C5H6Br2S5 (P-1): theory against experiment

Volume: calculated: r2SCAN+rVV10 15.54 Å³/atom | expt.: 15.77 Å³/atom (150 K, diffraction)